Calculated properties

We ran SevenNet-l3i5 (machine-learned potential) on PdNi2Au2In (P3m1) and found that its lowest optical phonon at the zone centre (negative if imaginary) is 15.84 cm⁻¹.

When CuSiS2Se (C2/m) (+1.2% biaxial strain in the (001) plane) is calculated with r2SCAN+rVV10, the volume is 21 Å³ per atom.

We ran r²SCAN on Nb4MoGa (P4/mcc) and found that its bulk modulus is 174 GPa.

We ran PET-OMat-S (machine-learned potential) on MnVPt6Ni (Fmm2) and found that its lowest optical phonon at the zone centre (negative if imaginary) is 81.13 cm⁻¹.

When Ca2LaPt2PdPb3 (Amm2) is calculated with r²SCAN, the formation energy is -0.8 eV per atom.

When C10H8Cl2F2N2Pt (P-1) (at 1 GPa) is calculated with HSE06+D3(BJ), the mean electron effective mass is 2.50 electron masses.

When MoRu2Co (Pmm2) is calculated with LDA, the calculated band gap is 0.0 eV.

We ran PBEsol+DMFT on Ni8Sb2P (C2/m) and found that its largest lasting moment of a d shell in the paramagnet is 0.083 μB, its largest instantaneous moment of a d shell is 0.981 μB and its mass enhancement of the quasiparticles is 1.407.

We ran HSE06 on Ba8Cu3Au3Zn2 (Fmm2) (Fmm2 order with 25% unlike pairs) (remark: doubtful: it includes the strain energy of another functional's geometry) and found that its formation energy is -0.3 eV per atom.

When WNbV2C3 (R3m) is calculated with HSE12s, the calculated band gap is 0.0 eV.

We ran HSE12 on Cr3NiN (P-4m2) (on the lattice of Cr3PtN) and found that its largest spin moment on one atom is 2.875 μB.

When La2OsRhSi4 (Amm2) is calculated with OFR2, the formation energy is -0.9 eV per atom.

We ran MACE-MPA-0 (machine-learned potential) on NbWRu2Ni4Si10 (C2) and found that its volume is 15 Å³ per atom.

When cinnabar-type HgO (+1.5% biaxial strain in the (10-10) plane) is calculated with rev-vdW-DF2, the energy relative to the unstrained cell is 1.143 meV/atom and the mean in-plane stress, positive in tension is 0.874 GPa.

We ran LDA on Sr2RuPd3Ga4 (P-4m2) (remark: doubtful: it includes the strain energy of another functional's geometry) and found that its formation energy is -0.6 eV per atom.

When Mg3TaS4 (Cmmm) is calculated with MACE-MPA-0 (machine-learned potential), the bulk modulus is 92 GPa.

We ran WC on Mg3CuO4 (Cmmm) and found that its density of states within about 0.2 eV of the Fermi level is 0.205 states/eV per atom, its spin polarisation near the Fermi level is -98.01 % and its largest spin moment on one atom is 0.571 μB.

We ran LDA on FeRuPt4Ni4 (P4mm) (+1.5% biaxial strain in the (110) plane) and found that its net magnetic moment is 0.6 μB per atom.

When Co6N (P-31m) (spins ferromagnetic) is calculated with r²SCAN, the calculated band gap is 0.0 eV.

When C6H16I2N2Pd (C2/c) (at 4 GPa) is calculated with M05, the calculated band gap is 3.5 eV.

We ran HSE06 on Fe3MnSi4 (R3) and found that its net magnetic moment is 1.1 μB per atom.

When WIr3 (Pm-3m) is calculated with LDA, the density of states within about 0.2 eV of the Fermi level is 0.680 states/eV per atom and the mean Fermi velocity is 4.777 10⁵ m/s.

When Mn3FeHg2Al2 (Fmmm) (on the lattice of Mn3FeZn2Al2) is calculated with HSE06, the calculated band gap is 0.0 eV.

When NaBeAs (P63/mmc) (-2% biaxial strain in the (10-10) plane) is calculated with r²SCAN, the volume is 18 Å³ per atom. Measurements on unstrained NaBeAs (P63/mmc) find a volume of 18.85 Å³/atom (diffraction).

We ran r²SCAN on Ti2V2Cu3 (P3m1) and found that its volume is 13 Å³ per atom.

When HfMo2O8 (P-3m1) is calculated with r2SCAN+D3(BJ), the mean electron effective mass is 0.91 electron masses.

We ran HSE06 on Ca2Al3Ga5 (Amm2) (+1% biaxial strain in the (010) plane) and found that its density of states within about 0.2 eV of the Fermi level is 0.192 states/eV per atom.

When Fe3SiTe2 (P63/mmc) is calculated with rVV10, the density is 6.539 g/cm³, the mean distance to the nearest neighbour is 2.457 Å, the lattice constant a is 3.968 Å, the lattice constant c is 16.79 Å and the mean distance from the Si site to its 3 nearest neighbours is 2.291 Å.

We ran r²SCAN on SnB2TiO6 (R-3) (remark: doubtful) and found that its mean electron effective mass is 2.13 electron masses.

We ran EAM (force field) on FeNi5 (Cmmm) (+1.5% uniaxial strain along [001]) and found that its volume is 11 Å³ per atom.

We ran HSE06 on B2 RuAl (+4.5% shear strain between [001] and [110]) and found that its calculated band gap is 0.0 eV. Measurements on unstrained RuAl (Pm-3m) find a band gap of 0 eV (metallic, no gap).

When K2InBiBr6 (R3) is calculated with GGA-PBEsol, the lattice constant a is 7.951 Å, the lattice constant c is 20.58 Å, the density is 3.897 g/cm³ and the mean distance to the nearest neighbour is 2.975 Å.